Simulation summary

Formula	Symmetry	Method	V/N [Å3/atom]	lab value
cubic Ti4Sb3	I-43d	GGA-PBE	19.8	-
cubic ZnZrF6 (zinc fluorozirconate)	Fm-3m	HSE	16.5	-
hexagonal LaO(OH) (lanthanum hydroxide oxide)	P63mc	r2SCAN+D4	12.4	-
ThAuAs2	I4/mmm	r²SCAN	21.6	-
Zn2(BO3)(OH)	P21	r²SCAN	11.8	-
monoclinic Rb3Ir4Te8	P2/m	r²SCAN	31.1	-
orthorhombic La2GeAs	Cmcm	r2SCAN+rVV10	28.4	-
Li5CuO3	Cmme	r²SCAN	8.8	-
tetragonal GdZnBr5	P4/n	r2SCAN+rVV10	30.9	-
trigonal Cs3Mo2Br9	P-3m1	r2SCAN+U	34.7	Cs3Mo2Br9 (P63/mmc): volume 33.18 Å³/atom (diffraction)
monoclinic AgAl3Te5	Cm	HSE	32.1	-
orthorhombic BiNiO(BO3)	Pnma	r2SCAN+U	11.2	-